First-principles data

HSEsol run on Cs2AgIBr2 [Cmc21] finished: calculated smallest direct band-gap energy E_g,dir = 3.42 eV, calculated E_gap with SO coupling = 3.33 eV, mass density = 3.78 g/cc, decomposition energy (negative if stable) = 88 meV per atom [experiment: Cs2AgIBr2 (Pnma): optical gap = 3.53 eV (powder, UV-vis spectrum), band gap = 3.53 eV (powder, UV-vis absorption)]
r2SCAN+U run on CoMnCrO4 [Imma] finished: magnetic moment per atom = 0.57 μB/atom
r2SCAN+rVV10 run on EuS₂O₃ [C2/m] (remark: the magnetic order is undecided) finished: magnetic moment per atom = 1.17 μB/atom
PBE run on NiPt [R3̄m] finished: max. atomic moment = 0.82 Bohr magnetons, saturation magnetic polarisation J_s = 0.44 T, Fermi-level spin polarization magnitude = 72 %, ferromagnetic stabilization energy relative to the lowest competing magnetic order = 56 meV per magnetic atom [experiment: Ni0.5Pt0.5 (alloy, Fm-3m): ordered moment = 0.28 μB (for Ni, magnetic diffuse neutron scattering), saturation moment per atom = 0.22 μB (average moment per atom)]
r2SCAN run on Na₃Rh₇B₆ [F222] finished: mass density = 6.60 g/cc, energy of cohesion = 5.26 eV/atom, DOS at the Fermi level = 0.22 per eV per atom
r2SCAN+U run on VP₂O₇ [Cc] finished: E_f = -2.37 eV/atom
PBE run on Mg2TaN3 [Cc] finished: magnetic moment per atom = 0.00 μB/atom
PBE run on Ti₅SiSb₂ [I4/mcm] finished: mass density = 6.08 g/cc, decomposition energy (negative if stable) = -52 meV per atom, energy of cohesion = 5.18 eV/atom, DOS at the Fermi level = 0.90 per eV per atom